| Compound | Symmetry | System | Theory | Remark | Result | measured |
|---|---|---|---|---|---|---|
| VPt | Cmmm | - | HSE06 | - | formation energy from the elements -0.62 eV/atom | - |
| YIn2GaN4 | P-42m | - | HSE06 | - | calculated VBM–CBM gap 1.71 eV | - |
| TiBr3 | R-3 | - | HISS | - | calculated VBM–CBM gap 3.56 eV | - |
| W5Cu | Cmmm | - | PET-OMat-S (machine-learned potential) | without LO-TO splitting | top zone-centre optical mode 194 1/cm | - |
| gallium aluminum nitride GaAl3N4 | R3m, no. 160 | +2% biaxial strain in the (0001) plane | evGW@r2SCAN | - | calculated VBM–CBM gap 4.66 eV | GaAl3N4 (alloy, P63mc): band gap 5.2 eV (film, doped, 295 K, photoluminescence) |
| intermetallic TaNiAl | Imma, no. 74 | on the lattice of TaAgAl | PBEsol+DMFT | - | largest long-lived d-shell local moment in the paramagnetic state 0.155 μ_B; largest unscreened (instantaneous) d-shell local moment 1.054 μ_B; quasiparticle mass enhancement factor m*/mb 1.238 | - |
| indium gallium phosphide In3Ga2P5 | Imm2, no. 44 | - | PET-MAD-S 1.6 (machine-learned potential) | - | formation energy from the elements -0.42 eV/atom | - |
| intermetallic ZrNbCr4 | F-43m, no. 216 | - | HSE06 | - | atomic volume 14.1 Å^3/atom | - |
| calcium gold silicide Ca2AuSi | Fm-3m, no. 225 | - | PBEsol | - | formation energy from the elements -0.55 eV/atom | - |
| intermetallic Pd4Zn2AgSn | P4/mmm, no. 123 | - | PBEsol | - | softest optical mode frequency at q = 0 (negative if unstable) -29.93 1/cm | - |
| Sr4SeTeS2 | Cmmm, no. 65 | - | PBEsol | doubtful | effective mass of electrons 0.35 m₀ | - |
| Tl2CdSiSe4 | I-42m, no. 121 | - | PET-OMat-S (machine-learned potential) | - | bulk modulus B 24 GPa | - |
| intermetallic Ti5W3 | P4/mmm, no. 123 | - | HSE06 | - | formation energy from the elements 0.11 eV/atom | - |
| intermetallic WAl | Fd-3m, no. 227 | - | AM05 | - | atomic volume 14.8 Å^3/atom | - |
| AuCl | I41/amd | - | PBEsol | without LO-TO splitting | top zone-centre optical mode 334 1/cm | - |
| intermetallic Ta4Au | I4/m, no. 87 | - | vdW-DF3-opt2 | - | atomic volume 17.7 Å^3/atom | - |
| ZrAs2O6F2 | P-3m1, no. 164 | - | PET-OMAD-S+D3(BJ) (machine-learned potential) | without LO-TO splitting | top zone-centre optical mode 996 1/cm | - |
| HfSnPtS6 | P3m1 | - | r²SCAN | doubtful: it includes the strain energy of another functional's geometry | formation energy from the elements -0.93 eV/atom | - |
| GaInBAs3 | Cm, no. 8 | - | PBEsol | - | bulk modulus B 77 GPa | - |
| tungsten zinc oxide W2ZnO4 | Fd-3m, no. 227 | -2.25% biaxial strain in the (111) plane, other dimensions held | PBEsol | without LO-TO splitting | top zone-centre optical mode 816 1/cm | - |
| RhLiKRbH6 | P3m1, no. 156 | - | r²SCAN | - | effective mass of electrons 0.93 m₀ | - |
| CdPb3SeTe3 | Amm2, no. 38 | - | BLYP | doubtful: it relaxed to a cell whose proportions differ from the given one's by over 8% | harmonic mean of the directional hole effective masses 0.317 m₀ | - |
| intermetallic WRuIr2 | I4/mmm, no. 139 | - | PBEsol | - | bulk modulus B 370 GPa | - |
| CsSbCl6 | R-3 | -1.2% biaxial strain in the (0001) plane | mBEEF | - | strain energy 1.127 meV atom⁻¹; mean in-plane stress (negative in compression) -0.321 GPa | - |
| magnesium silver tin selenide MgAg2SnSe4 | P-42m, no. 111 | +1.5% uniaxial strain along [001] | HSE06 | - | calculated lowest direct band-gap energy E_dir 0.983 eV; strain energy 0.547 meV atom⁻¹; stress along the uniaxial loading direction (positive for tension) 0.432 GPa | - |
| intermetallic HfAgNiCu | Pmmm, no. 47 | - | r²SCAN | - | atomic volume 15.0 Å^3/atom | - |
| Ti4AuZn | P4/mmm | - | LAK | - | formation energy from the elements -0.25 eV/atom | - |
| ZrGeSb | P4/nmm, no. 129 | +2% uniaxial strain along [001], other dimensions held | HISS | - | calculated VBM–CBM gap 0.00 eV | - |
| spinel cadmium indium oxide | Fd-3m, no. 227 | +1% biaxial strain in the (110) plane | HSE03 | - | calculated VBM–CBM gap 2.21 eV | - |
| Cu2MgSnS4 | I-42m | - | PET-MAD-S 1.6 (machine-learned potential) | doubtful | Tr(κL)/3 at room temperature 4.589 W/m·K; κL perpendicular to c at room temperature 4.535 W/m·K; lattice contribution to the c-axis thermal conductivity at room temperature 4.697 W/m·K; directionally averaged lattice thermal conductivity at room temperature without isotope scattering 4.627 W/m·K | - |
| Ga3PAsSb | Cm, no. 8 | - | r²SCAN | - | atomic volume 23.7 Å^3/atom | - |
| titanium tungsten carbide TiWC | Pmn2_1, no. 31 | - | PBEsol | - | formation energy from the elements -0.54 eV/atom | - |